TiMnSn4 (P6222): theory against experiment

Lattice constant c. In the lab it is 14.033 Å. Calculations give 14.13 Å with DFT-PBE.

Lattice constant a. Experiment gives 5.554 Å. Calculations give 5.638 Å with DFT-PBE.